Simulation summary

Task: estimate the r²SCAN result for LaAu4Al3 (space group P4/mmm).
Answer: volume 20.0 Å³ per atom

Q: What does LDA give for face-centered cubic Ir (-3% biaxial strain in the (110) plane)?
A: The volume is 13.2 Å³ per atom.
Experiment gives unstrained Ir (Fm-3m) a volume of 14.15 Å³/atom (diffraction).

Q: What does r²SCAN give for YbNi2As2 (space group I4/mmm, tetragonal)?
A: The volume is 15.9 Å³ per atom.

Task: estimate the LDA result for Mn2Ga2Si (space group P-3m1) (-1% biaxial strain in the (0001) plane).
Answer: volume 13.1 Å³ per atom